Ca2CuFeO3S (P4/nmm): theory against experiment

Lattice constant c
- calculated, PBEsol: 14.78 Å
- lab: 14.959 Å (300 K, synchrotron powder X-ray diffraction)
- lab: 14.948 Å (powder XRD)

Lattice constant a
- calculated, PBEsol: 3.746 Å
- lab: 3.829 Å (300 K, synchrotron powder X-ray diffraction)